Calculated properties

Ta<sub>2</sub>C (tantalum hemicarbide) in R-3m was studied in DFT-PBEsol, where its mass density equals 15.10 g cm⁻³, its average nearest-neighbour interatomic distance equals 2.165 Å, its lattice parameter a equals 3.095 Å, its length of lattice vector c equals 14.87 Å and its average nearest-neighbor distance at the 3-coordinate Ta site equals 2.165 Å. In experiments on Ta2C (phase not stated), the density is 15.1 g/cm³ (298 K, specific gravity relative to water). In (indium) in Im-3m was studied in DFT-PBEsol, where its mass density equals 7.401 g cm⁻³, its average nearest-neighbour interatomic distance equals 3.223 Å, its lattice parameter a equals 3.721 Å and its average nearest-neighbor distance at the 8-coordinate In site equals 3.223 Å. In experiments on In (A6, I4/mmm), the density is 7.31 g/cm³ (298 K). Within DFT-PBEsol, InBPAs in R3m is found to have a mass density of 5.014 g cm⁻³, an average nearest-neighbour interatomic distance of 2.141 Å, a lattice parameter a of 3.739 Å, a length of lattice vector c of 19.00 Å and an average nearest-neighbor distance at the 4-coordinate B site of 2.172 Å. VPtS<sub>4</sub> in P2/m was studied in PBE+D3(BJ), where its mass density equals 5.967 g cm⁻³, its average nearest-neighbour interatomic distance equals 2.372 Å, its lattice parameter a equals 5.119 Å, its b equals 3.404 Å, its length of lattice vector c equals 5.977 Å and its lattice parameter β (conventional cell) equals 90.09 degrees. Within DFT-PBEsol, MoTaN2 in P4/mmm is found to have a mass density of 12.39 g cm⁻³, an average nearest-neighbour interatomic distance of 2.166 Å, a lattice parameter a of 3.071 Å, a length of lattice vector c of 4.333 Å and an average nearest-neighbor distance at the 6-coordinate Ta site of 2.170 Å. Mo<sub>2</sub>Ni in Fm-3m was studied in DFT (LDA), where its mass density equals 9.231 g cm⁻³, its average nearest-neighbour interatomic distance equals 2.446 Å, its lattice parameter a equals 5.650 Å and its average nearest-neighbor distance at the 8-coordinate Ni site equals 2.446 Å. Within DFT-PBEsol, In<sub>2</sub>O (indium suboxide) in Pn-3m is found to have a mass density of 6.478 g cm⁻³, an average nearest-neighbour interatomic distance of 2.170 Å, a lattice parameter a of 5.012 Å and an average nearest-neighbor distance at the 2-coordinate In site of 2.170 Å. Experimentally, In2O (phase not stated) has a density of 6.99 g/cm³. KCaSnNbO<sub>6</sub> in F-43m was studied in DFT-PBEsol, where its mass density equals 4.994 g cm⁻³, its average nearest-neighbour interatomic distance equals 2.146 Å, its lattice parameter a equals 8.013 Å and its average nearest-neighbor distance at the 6-coordinate Sn site equals 2.041 Å. Within DFT-PBE, CoNiSi<sub>4</sub> in C2/m is found to have a mass density of 4.902 g cm⁻³, an average nearest-neighbour interatomic distance of 2.313 Å, a lattice parameter a of 12.61 Å, a b of 3.800 Å, a length of lattice vector c of 6.601 Å and a lattice parameter β (conventional cell) of 99.97 degrees. RhAl3 in P-6m2 was studied in DFT-PBEsol, where its mass density equals 5.039 g cm⁻³, its average nearest-neighbour interatomic distance equals 2.595 Å, its lattice parameter a equals 2.903 Å, its length of lattice vector c equals 8.299 Å and its average nearest-neighbor distance at the 6-coordinate Rh site equals 2.520 Å. Within DFT-PBE, ZnSnAs2 in R3m is found to have a mass density of 5.291 g cm⁻³, an average nearest-neighbour interatomic distance of 2.539 Å, a lattice parameter a of 4.204 Å, a length of lattice vector c of 20.54 Å and a shortest Sn nearest-neighbor distance of 2.607 Å. In experiments on ZnSnAs2 (chalcopyrite, I-42d), the density is 5.53 g/cm³ (pycnometric). NaCaLaBr<sub>6</sub> in P312 was studied in DFT-PBE, where its mass density equals 3.618 g cm⁻³, its average nearest-neighbour interatomic distance equals 2.957 Å, its lattice parameter a equals 7.406 Å, its length of lattice vector c equals 6.584 Å and its average nearest-neighbor distance at the 3-coordinate Br site equals 2.969 Å. Sr<sub>4</sub>MgHf<sub>3</sub>O<sub>10</sub> in I-4m2 was studied in DFT-PBEsol, where its mass density equals 5.972 g cm⁻³, its average nearest-neighbour interatomic distance equals 2.283 Å, its lattice parameter a equals 4.066 Å, its length of lattice vector c equals 36.00 Å and its average distance from the Hf site to the atoms in its nearest-neighbour shell equals 2.036 Å. Within DFT-PBE, NbRuC in P-62m is found to have a mass density of 9.643 g cm⁻³, an average nearest-neighbour interatomic distance of 2.338 Å, a lattice parameter a of 6.063 Å, a length of lattice vector c of 3.343 Å and an average nearest-neighbor distance at the 11-coordinate Nb site of 2.612 Å. Within DFT-PBE, Pb<sub>2</sub>HfNbS<sub>6</sub> in Pmm2 is found to have a mass density of 5.742 g cm⁻³, an average nearest-neighbour interatomic distance of 2.475 Å, a lattice parameter a of 4.878 Å, a b of 9.733 Å, a length of lattice vector c of 5.349 Å and an average nearest-neighbor distance at the 5-coordinate Nb site of 2.433 Å. Within DFT-PBE, C15 TaCo<sub>2</sub> (+2.4% [001] uniaxial strain) is found to have a mass density of 12.89 g cm⁻³, an average nearest-neighbour interatomic distance of 2.502 Å, a shortest Co–neighbor distance in the first coordination shell of 2.363 Å, a longest Co bond length in the first coordination shell of 2.401 Å and an avg. transverse strain ε<sub>T</sub> of -0.718 %. Measurements on unstrained TaCo2 (α, MgZn2 type, P63/mmc) find a density of 12.73 g/cm³ (X-ray density, X-ray diffraction). Within DFT-PBE, TiGe in F-43m is found to have a mass density of 4.006 g cm⁻³, an average nearest-neighbour interatomic distance of 2.531 Å, a lattice parameter a of 5.846 Å and an average nearest-neighbor distance at the 4-coordinate Ti site of 2.531 Å. Experimentally, TiGe (orthorhombic, Pmm2) has a density of 5.86 g/cm³. Cd<sub>8</sub>Se<sub>3</sub>Te<sub>5</sub> in Pm (Pm-ordered, unlike-pair fraction 54%) was studied in DFT-r2SCAN, where its mass density equals 5.617 g cm⁻³, its average nearest-neighbour interatomic distance equals 2.732 Å, its lattice parameter a equals 7.832 Å, its b equals 4.532 Å, its length of lattice vector c equals 15.01 Å and its lattice parameter β (conventional cell) equals 100.2 degrees. Hf<sub>2</sub>GeSn in R3m was studied in DFT-PBEsol, where its mass density equals 7.717 g cm⁻³, its average nearest-neighbour interatomic distance equals 2.640 Å, its lattice parameter a equals 4.213 Å, its length of lattice vector c equals 23.03 Å and its average nearest-neighbor distance at the 4-coordinate Hf site equals 2.697 Å. Within DFT-PBEsol, CdHgSSe in P3m1 is found to have a mass density of 6.551 g cm⁻³, an average nearest-neighbour interatomic distance of 2.571 Å, a lattice parameter a of 4.234 Å, a length of lattice vector c of 6.924 Å and an average nearest-neighbor distance at the 4-coordinate Hg site of 2.613 Å. In<sub>3</sub>As<sub>2</sub>Sb in Cm was studied in DFT-r2SCAN, where its mass density equals 5.561 g cm⁻³, its average nearest-neighbour interatomic distance equals 2.678 Å, its lattice parameter a equals 14.67 Å, its b equals 4.428 Å, its length of lattice vector c equals 12.51 Å and its lattice parameter β (conventional cell) equals 115.1 degrees. Within DFT-r2SCAN, InTaO4 in Cmmm is found to have a mass density of 8.059 g cm⁻³, an average nearest-neighbour interatomic distance of 2.004 Å, a lattice parameter a of 6.754 Å, a b of 6.981 Å, a length of lattice vector c of 3.144 Å and an average nearest-neighbor distance at the 6-coordinate Ta site of 1.998 Å. GaAlP<sub>2</sub> in P3m1 was studied in DFT-PBEsol, where its mass density equals 3.245 g cm⁻³, its average nearest-neighbour interatomic distance equals 2.360 Å, its lattice parameter a equals 3.847 Å, its length of lattice vector c equals 6.333 Å and its average nearest-neighbor distance at the 4-coordinate P site equals 2.362 Å. MoSeTe in P3m1 (P3m1-ordered, unlike-pair fraction 7%) was studied in rev-vdW-DF2, where its mass density equals 7.291 g cm⁻³, its average nearest-neighbour interatomic distance equals 2.627 Å, its lattice parameter a equals 3.423 Å and its length of lattice vector c equals 27.16 Å. Within DFT-PBEsol, β-NbRu is found to have a mass density of 10.44 g cm⁻³, an average nearest-neighbour interatomic distance of 2.716 Å, a lattice parameter a of 3.137 Å and an average nearest-neighbor distance at the 8-coordinate Nb site of 2.716 Å. In the lab, it shows a = 3.176 Å (β austenite, B2, high-temperature phase). Co<sub>2</sub>RuSi<sub>6</sub> in P-3m1 was studied in DFT-PBE, where its mass density equals 5.269 g cm⁻³, its average nearest-neighbour interatomic distance equals 2.308 Å, its lattice parameter a equals 3.802 Å, its length of lattice vector c equals 9.752 Å and its average nearest-neighbor distance at the 8-coordinate Ru site equals 2.468 Å. Within DFT-PBEsol, InGa2AlO6 in Cm is found to have a mass density of 5.501 g cm⁻³, an average nearest-neighbour interatomic distance of 1.874 Å, a lattice parameter a of 10.94 Å, a b of 3.271 Å, a length of lattice vector c of 6.683 Å and a lattice parameter β (conventional cell) of 107.7 degrees. Within DFT-PBEsol, TiNF (titanium nitride fluoride) in F-43m is found to have a mass density of 4.646 g cm⁻³, an average nearest-neighbour interatomic distance of 2.109 Å, a lattice parameter a of 4.872 Å and an average nearest-neighbor distance at the 8-coordinate Ti site of 2.109 Å. Within DFT-PBEsol, Hf<sub>2</sub>NO in R-3m is found to have a mass density of 14.13 g cm⁻³, an average nearest-neighbour interatomic distance of 2.224 Å, a lattice parameter a of 3.194 Å, a length of lattice vector c of 15.44 Å and an average nearest-neighbor distance at the 6-coordinate Hf site of 2.250 Å. cubic tantalum nitride was studied in DFT-PBE, where its mass density equals 15.03 g cm⁻³, its average nearest-neighbour interatomic distance equals 2.209 Å, its lattice parameter a equals 4.417 Å and its average nearest-neighbor distance at the 6-coordinate Ta site equals 2.209 Å. Experiment gives it a density of 15.6 g/cm³ (δ, fcc) and a = 4.358 Å (powder). Mg3Al in Pm-3m was studied in DFT-PBEsol, where its mass density equals 2.008 g cm⁻³, its average nearest-neighbour interatomic distance equals 3.079 Å, its lattice parameter a equals 4.355 Å and its average nearest-neighbor distance at the 12-coordinate Al site equals 3.079 Å. Rb<sub>2</sub>CaZnF<sub>6</sub> in P4/mmm was studied in DFT-PBEsol, where its mass density equals 4.112 g cm⁻³, its average nearest-neighbour interatomic distance equals 2.252 Å, its lattice parameter a equals 4.326 Å, its length of lattice vector c equals 8.425 Å and its average nearest-neighbor distance at the 12-coordinate Rb site equals 3.033 Å.